{"compound": "CASN", "space_group": "#9", "system": "with r2SCAN cell and atomic positions", "method": "G₀W₀@r2SCAN", "computed band gap [eV]": 5.63, "experimental value": "CaAlSiN3 (orthorhombic, Cmc21): band gap 4.91 eV"}
{"compound": "olivine cobalt orthosilicate", "method": "vdW-DF2", "mean atomic volume [Å3/atom]": 11.3, "experimental value": "volume 10.54 Å³/atom (diffraction)"}
{"compound": "wurtzite gallium nitride", "space_group": "#186", "method": "revPBE", "formation energy from the elements [eV atom⁻¹]": -0.32, "experimental value": "formation enthalpy -37.7 kcal/mol (N2 equilibrium pressure)"}
{"compound": "ottemannite Sn2S3", "space_group": "Pnma", "method": "BLYP", "remark": "it relaxed far from the starting structure", "computed band gap [eV]": 1.24, "experimental value": "band gap 1.14 eV (powder, optical measurement)"}
{"compound": "zinc blende gallium phosphide", "space_group": "#216", "method": "BEEF-vdW", "computed band gap [eV]": 1.54, "experimental value": "band gap 2.24 eV (sphalerite, 298 K)"}
{"compound": "Ba3Dy2P4S16", "space_group": "Pbcn", "system": "on the r2SCAN structure", "method": "DD-RSH-CAM", "remark": "4f levels left out", "computed band gap [eV]": 4.12}
{"compound": "perite BiPbO2Cl", "system": "with r2SCAN cell and atomic positions", "method": "QSGW", "computed band gap [eV]": 4.34, "experimental value": "optical gap 2.45 eV (at an unstated temperature, by diffuse reflectance, on a powder)"}
{"compound": "spinel cadmium chromium sulfide", "method": "PBE+D3", "remark": "D3 may have made this false", "formation energy from the elements [eV atom⁻¹]": -0.80}
{"compound": "GaTi2N", "space_group": "#194", "method": "LDA", "mean atomic volume [Å3/atom]": 12.3}
{"compound": "cubic BaSnO3", "space_group": "Pm-3m", "method": "r2SCAN+D4", "lattice constant a [Å]": 4.123, "experimental value": "a = 4.117 Å (cubic)"}
{"compound": "bismuth oxyselenide", "space_group": "#139", "method": "r2SCAN", "computed minimum direct energy gap [eV]": 1.79}
{"compound": "zircon-type terbium vanadate", "method": "vdW-DF3-opt2", "formation energy from the elements [eV atom⁻¹]": -3.23}
{"compound": "W2BiErO9", "space_group": "#62", "method": "BLYP", "lattice constant a [Å]": 32.730, "length of lattice vector b [Å]": 5.764, "c-axis length [Å]": 4.000, "experimental value": "a = 32.112, b = 5.64, c = 3.958 Å (293 K, diffraction, on the paper's own axes)"}
{"compound": "Hf3Si2", "space_group": "P4/mbm", "method": "PBEsol", "mean atomic volume [Å3/atom]": 17.6}
{"compound": "pyrite-type manganese diselenide", "system": "with r2SCAN cell and atomic positions", "method": "PBEsol-1/2", "computed minimum direct energy gap [eV]": 0.73}
{"compound": "Mg2GeSe4", "space_group": "Pnma", "method": "HSE06+D3", "lattice constant a [Å]": 13.231, "length of lattice vector b [Å]": 7.690, "c-axis length [Å]": 6.254}
{"compound": "terbium phosphate", "space_group": "#141", "method": "vdW-DF3-opt2", "C33 [GPa]": 364, "C44 [GPa]": 72.0, "C66 [GPa]": 15.5}
{"compound": "NASICON-type RbTi2P3O12", "method": "optB88-vdW, Reuss's bound, as under hydrostatic pressure", "B0 [GPa]": 114, "experimental value": "bulk modulus 104 GPa (R-3c, single crystal, high-pressure single-crystal XRD)"}
{"compound": "FeB-type titanium monosilicide", "method": "PBE+D3", "mean atomic volume [Å3/atom]": 14.3}
{"compound": "Pb3Sc5", "space_group": "#193", "method": "r2SCAN+D4", "lattice constant a [Å]": 8.485, "c-axis length [Å]": 6.162, "experimental value": "a = 8.467, c = 6.158 Å (diffraction)"}
{"compound": "Hg3Se2Br2", "space_group": "C2/m", "method": "r2SCANh", "formation energy from the elements [eV atom⁻¹]": -0.49}
{"compound": "orthorhombic beryllium silicon nitride", "method": "rev-vdW-DF2", "lattice constant a [Å]": 4.988, "length of lattice vector b [Å]": 5.759, "c-axis length [Å]": 4.692, "experimental value": "a = 2.869, c = 4.668 Å (mean value; basic cell, superstructure ignored, on the paper's own axes)"}
{"compound": "double perovskite cesium sodium iron chloride", "space_group": "#225", "method": "revPBE+D3", "remark": "the highest of several", "LO phonon frequency at Γ [cm-1]": 275}
{"compound": "TiBaSi3O9", "space_group": "#188", "method": "BEEF-vdW", "computed minimum direct energy gap [eV]": 3.10}